First-principles data

Compound; Symmetry; Case; Functional; Remark; Result; measured
Cd₃BeSe₄; R3m, rhombohedral; -; r2SCAN+rVV10; -; calculated minimum direct band gap 1.309 eV; -
V₆NiPt; Pm-3, cubic; on the lattice of Ta6NiPt; r2SCAN; -; wavenumber of the lowest-lying optical phonon at the Brillouin zone centre (negative if imaginary) 66.51 cm^-1; -
Y₂InO; R-3m, rhombohedral; -; PBEsol; -; volume per atom 20 Å3/atom; -
ScAg2In4; P4/mmm; -; LDA; -; volume per atom 21 Å3/atom; -
Mg₄CuAl; I422, tetragonal; -; PET-OMat-S (machine-learned potential); -; compression modulus 50 GPa; -
TiNb4AlC2; P-6m2; -; r2SCAN+SOC; -; volume per atom 15 Å3/atom; -
SrPt₃P; I4mm, tetragonal; -; r2SCAN; -; volume per atom 18 Å3/atom; -
BiSAt; P2₁/m, monoclinic; +4.5% uniaxial strain along [100], other dimensions held; PET-MAD-S 1.6+D3(BJ) (machine-learned potential); -; wavenumber of the lowest-lying optical phonon at the Brillouin zone centre (negative if imaginary) 33.30 cm^-1; -
WO₂ (tungsten(IV) oxide); R3m, rhombohedral; -; r2SCAN+D3(BJ); -; "density ρ 10.49 g/cm^3; average distance from each atom to its closest neighbor 2.033 Å; lattice parameter along the a axis 2.811 Å; unit-cell parameter c 14.97 Å; average W-site bond length (6 nearest neighbors) 2.033 Å"; WO2 (P21/c): density = 10.8 g/cm³
CaGeO₃ (calcium metagermanate); Cmcm, orthorhombic; -; r2SCAN; -; volume per atom 10 Å3/atom; CaGeO3 (Pnma): volume = 10.32 Å³/atom (diffraction)
AlTe (aluminium monotelluride); R3m, rhombohedral; at 8 GPa; r2SCAN+D3(BJ); -; (V − V0)/V0 -16.54 %; -
Mg₇Sn; Fm-3m, cubic; -; PBEsol+D3; doubtful: the k-mesh, or the interpolation on it, may be too coarse; average DOS within approximately ±0.2 eV of the Fermi level 0.458 states/eV per atom; -